1. spinel MgCr2O4, 5 GPa: GGA-PBE bulk modulus 195 GPa; vs measured: MgCr2O4 (spinel, Fd-3m) at ambient pressure: bulk modulus = 189 GPa